First-principles data

| formula | symmetry | system | method | theoretical minimum vertical band gap [eV] | measured |
|---|---|---|---|---|---|
| wurtzite BAs | P63mc | - | HSE06@PBE | 2.855 | BAs (zinc blende, F-43m): smallest direct gap 4.12 eV (300 K, spectroscopic ellipsometry) |
| ordered In0.5Ga0.5S0.5Se0.5 | P-6m2 | - | rVV10 | 0.240 | - |
| Ti2SnO6 | C2 | +1% biaxial strain in the (001) plane | PBE0 | 6.071 | - |
| KTlAl2F8 | Cmmm | - | PBEsol | 5.850 | - |